Computed values

compound & case & functional & result & lab value \\
\hline
3C-AlN(110) & 6.2 Å film & WC & calculated smallest direct gap 2.697 eV & AlN (F-43m): smallest direct gap 5.93 eV (film, spectroscopic ellipsometry) \\
theta-Al2O3(100) & 5.8 Å film & HSEsol & electron affinity 2.45 eV & Al2O3 (phase not stated): electron affinity 1.92 eV \\